Q: What does DFT (PBEsol) give for monoclinic ScC2 (scandium carbide) (space group C2/c, No. 15)?
A: The bulk modulus B_0 is 114 GPa.

Task: estimate the SevenNet-l3i5 (machine-learned potential) result for tetragonal intermetallic Ti4AuZn3 (space group P4/mmm, No. 123).
Answer: bulk modulus B_0 124 GPa

Task: estimate the DFT (r2SCAN) result for CaZn (space group Pm-3m).
Answer: bulk modulus B_0 37 GPa

Task: estimate the PET-OMAD-S (machine-learned potential) result for Ga4B4As6BiSb (space group Pm).
Answer: bulk modulus B_0 81 GPa

Q: What does DFT (PBEsol) give for tetragonal intermetallic Nb2WMo (space group P4/mmm, No. 123)?
A: The bulk modulus B_0 is 243 GPa.

Measurements on Rb (Im-3m) find a bulk modulus of 2.5 GPa (bcc).
Task: estimate the PET-OMat-S (machine-learned potential) result for bcc Rb.
Answer: bulk modulus B_0 4 GPa

Q: What does PET-OMat-S (machine-learned potential) give for orthorhombic intermetallic Ta3Cu5 (space group Cmmm, No. 65) (remark: doubtful: it relaxed to a cell whose proportions differ from the given one's by over 8%)?
A: The bulk modulus B_0 is 172 GPa.

Task: estimate the DFT (PBEsol) result for tetragonal BeGeN2 (space group I-42d, No. 122).
Answer: bulk modulus B_0 203 GPa

Q: What does hybrid DFT (HSE06) give for cubic intermetallic CaLi (space group Pm-3m, No. 221)?
A: The bulk modulus B_0 is 16 GPa.

Task: estimate the hybrid DFT (HSE06) result for hexagonal intermetallic Ni3Fe (space group P6_3/mmc, No. 194).
Answer: bulk modulus B_0 170 GPa

Task: estimate the DFT (LDA) result for trigonal RhTeBr (space group P3m1, No. 156).
Answer: bulk modulus B_0 36 GPa

Q: What does MACE-MPA-0 (machine-learned potential) give for Mo2NiAs (space group P21/m)?
A: The bulk modulus B_0 is 205 GPa.

Q: What does DFT (PBEsol) give for A15 Zr3Sn?
A: The bulk modulus B_0 is 111 GPa.

Task: estimate the MACE-MPA-0 (machine-learned potential) result for tetragonal Cd2GeSe4 (space group I-4, No. 82).
Answer: bulk modulus B_0 29 GPa

Q: What does PET-OMat-S (machine-learned potential) give for hexagonal Sn2ZnN (tin zinc nitride) (space group P6_3/mmc, No. 194) (on the lattice of Ti2ZnN)?
A: The bulk modulus B_0 is 273 GPa.

Task: estimate the hybrid DFT (HSE06) result for rhombohedral Fe2IrB3 (iron iridium boride) (space group R32, No. 155).
Answer: bulk modulus B_0 331 GPa

Q: What does SevenNet-l3i5 (machine-learned potential) give for tetragonal intermetallic BaCoSn3 (space group I4mm, No. 107)?
A: The bulk modulus B_0 is 59 GPa.

Task: estimate the DFT (r2SCAN) result for hexagonal intermetallic SrCd6Zn4 (space group P-6m2, No. 187).
Answer: bulk modulus B_0 58 GPa

In the lab, SrZrO3 (Pnma) shows a bulk modulus of 157 GPa (powder, quoted from McKnight et al. and Knight and Bull).
Q: What does PET-OMat-S (machine-learned potential) give for rhombohedral SrZrO3 (strontium zirconium oxide) (space group R-3, No. 148)?
A: The bulk modulus B_0 is 113 GPa.

Task: estimate the DFT (r2SCAN) result for trigonal Ti4Si2CN (space group P-3m1, No. 164).
Answer: bulk modulus B_0 183 GPa

Task: estimate the EAM (force field) result for monoclinic intermetallic Fe2Ni3Pd4 (space group C2/m, No. 12).
Answer: bulk modulus B_0 162 GPa

Task: estimate the DFT (r2SCAN) result for orthorhombic intermetallic CoRu2 (space group Cmcm, No. 63).
Answer: bulk modulus B_0 313 GPa

Q: What does PET-MAD-S 1.6 (machine-learned potential) give for YSc4AlN6 (space group P2/m)?
A: The bulk modulus B_0 is 191 GPa.

Q: What does PET-OMat-S (machine-learned potential) give for cubic intermetallic YOs2 (space group Fd-3m, No. 227)?
A: The bulk modulus B_0 is 205 GPa.